[r2SCAN meta-GGA] tetragonal ordered Sn0.125Ge0.875 (I-42m, No. 121) (remark: doubtful: the cell and its end members may not have kept one structure): mixing energy relative to Sn and Ge in the I41/amd structure = 16.05 meV atom⁻¹
[r2SCAN meta-GGA] trigonal indium gallium aluminum nitride (InGaAlN3) (P3m1, No. 156): cell volume per atom = 12.4 Å³/atom
[r2SCAN meta-GGA] tetragonal ordered Ge0.5Si0.5C (P-4m2, No. 115): cell volume per atom = 11.1 Å³/atom
[r2SCAN meta-GGA] tetragonal AgLi2AsS4 (I-42m, No. 121), +4.5% (100) biaxial strain (remark: without LO-TO splitting): top zone-centre optical mode = 387 cm^-1
[PET-MAD-S 1.6 (machine-learned potential)] cubic intermetallic KBaBi (F-43m, No. 216): Hill shear modulus = 10.20 GPa, modulus of elasticity (Hill average) = 25.88 GPa, elastic constant C11 = 36.72 GPa, elastic constant C12 = 9.57 GPa, elastic constant C44 = 8.42 GPa, highest phonon frequency at q = 0 for the cell used in the calculation = 112.3 cm^-1
[optPBE-vdW] tetragonal intermetallic CaZn2Al2 (P4/mmm, No. 123): lowest optical-branch frequency at the BZ center (negative for an imaginary mode) = 122.0 cm^-1
[r2SCAN meta-GGA] rhombohedral ordered Na0.5Rb0.5SrCl3 (R3, No. 146): low-frequency dielectric constant = 5.8
[DFT-LDA] monoclinic In2B2O4SeS (Cm, No. 8): hole effective mass (harmonic mean over directions) = 1.706 mₑ
[LC-ωPBE] rhombohedral tin lead sulfide (Sn3PbS8) (R-3, No. 148): calculated band gap = 4.75 eV
[PET-OMAD-S+D3(BJ) (machine-learned potential)] triclinic WTeCl4 (P-1, No. 2): cell volume per atom = 24.3 Å³/atom
[r2SCAN meta-GGA] GaAl7N8 (P3m1): cell volume per atom = 10.5 Å³/atom
[WC] hafnium lead carbide MAX phase: density of states within about 0.2 eV of the Fermi energy = 0.385 states/eV per atom
[r2SCAN meta-GGA] Nb2Ni (Fmmm): cell volume per atom = 15.4 Å³/atom
[SevenNet-l3i5 (machine-learned potential)] WTiSi2 (Imm2): cell volume per atom = 14.7 Å³/atom
[DFT (PBEsol)] tetragonal cobalt hafnium germanide (Co2HfGe2) (I4/mmm, No. 139): lowest optical-branch frequency at the BZ center (negative for an imaginary mode) = 107.0 cm^-1
[HISS] rhombohedral NiPdGe2Si2 (R-3m, No. 166): calculated band gap = 0.00 eV
[DFT-LDA] trigonal sodium lithium cadmium oxide (NaLiCdO2) (P3m1, No. 156), (11-20)-plane biaxial strain: +3%, cell clamped out of plane: calculated band gap = 0.79 eV
[PBEsol+D3(BJ)] orthorhombic lead monoxide (Imm2, No. 44): calculated band gap = 1.17 eV; vs experiment: PbO (phase not stated): band gap 2.0 eV
[DFT (PBEsol)] tetragonal intermetallic Ti2ZnPb (P4/mmm, No. 123): lowest optical-branch frequency at the BZ center (negative for an imaginary mode) = 126.0 cm^-1
[BEEF-vdW] TiCr2Mn (F-43m): incompressibility = 215 GPa
[optPBE-vdW] Au2SnSb2 (C2/m): calculated band gap = 0.00 eV
[r2SCAN meta-GGA] Mo2GaC MAX phase (P63/mmc) (remark: without LO-TO splitting): top zone-centre optical mode = 608 cm^-1
[HSE06 hybrid DFT] PdGeF6 (R-3m): calculated lowest direct band-gap energy E_dir = 2.974 eV
[r2SCAN meta-GGA] monoclinic calcium gallium germanide (Ca2Ga3Ge) (Cm, No. 8): density of states within about 0.2 eV of the Fermi energy = 0.337 states/eV per atom, intraband plasma frequency ωp (isotropic average) = 3.624 eV, ρ × λ (directional average) = 22.27 10⁻¹⁶ Ω m²
[DFT (PBEsol)] tetragonal lanthanum copper manganese germanide (LaCuMnGe2) (I-4m2, No. 119): formation energy from the elements = -0.50 eV per atom
[rMS-RPBEl] Mg2Cd3STe4 (R3m): cell volume per atom = 33.1 Å³/atom
[DFT (PBEsol)] tetragonal ordered Cs0.5Rb0.5Au (P4/mmm, No. 123): formation energy from the elements = -0.14 eV per atom
[vdW-DF-C09] Cu3Au-type SnPt3: cell volume per atom = 16.3 Å³/atom; vs experiment: volume 16.00 Å³/atom (diffraction)
[DFT (PBEsol)] tetragonal BiAgOTe (P4/nmm, No. 129): incompressibility = 76 GPa
[vdW-DF-C09] tetragonal ordered MgS0.5Te0.5 (I-42d, No. 122), at p = 3 GPa: cell volume per atom = 26.5 Å³/atom
[HSE06+D3] hexagonal indium(II) sulfide (P63/mmc, No. 194): calculated band gap = 1.78 eV; vs experiment: InS (Pnnm): band gap 1.9 eV (single crystal, 300 K, optical measurements)
[DFT (PBEsol)] monoclinic palladium nickel silicide (PdNiSi2) (Cm, No. 8) (remark: without LO-TO splitting): top zone-centre optical mode = 371 cm^-1